First-principles data

trigonal AlGa$_{5}$N$_{5}$P (space group P3m1); PET-OMat-S (machine-learned potential); polycrystalline shear modulus in the Voigt-Reuss-Hill approximation 83.28 GPa; Young's modulus E in the Hill approximation 208.8 GPa; c$_{11}$ 249.0 GPa; c$_{12}$ 85.90 GPa; c$_{13}$ 75.67 GPa; c$_{33}$ 301.9 GPa
tetragonal MoTiZr (space group I4mm); MACE-MPA-0 (machine-learned potential); lowest zone-center optical phonon frequency (negative if imaginary) 119.3 cm^-1
Ag9Cu (space group P4/mmm); GGA-PBEsol (remark: without LO-TO splitting); maximum zone-center phonon frequency (no LO-TO splitting) 198 cm^-1
ZrNb2ReS8 (space group P3m1, #156); r2SCAN+SOC (remark: doubtful: the cells may be in different spin or electronic states, so their differences needn't come from the stated change); N(E) within ~0.4 eV of E$_{F}$ 0.574 states/eV per atom; highest spin magnetic moment among all atomic sites 0.336 Bohr magnetons
cubic Cu$_{2}$ZnZr (space group Fm$\bar{3}$m); vdW-DF-C09; lowest zone-center optical phonon frequency (negative if imaginary) 152.8 cm^-1
D019 YAl3 (space group P63/mmc); GGA-PBEsol; resistivity ρ at 300 K 17.8 uOhm cm
tetragonal Al$_{4}$InPt$_{5}$ (space group P4/mmm), same cell size and shape as Rh$_{5}$InAl$_{4}$; optB86b-vdW; N(E) within ~0.2 eV of E$_{F}$ 0.305 states/eV per atom
tetragonal AlCuSe$_{2}$ (space group P4$_{2}$/m), (001)-plane biaxial strain: +1.5%; SOGGA; average volume per atom 24.5 Å³/atom [lab value: unstrained AlCuSe2 (I-42d): volume 21.54 Å³/atom (diffraction)]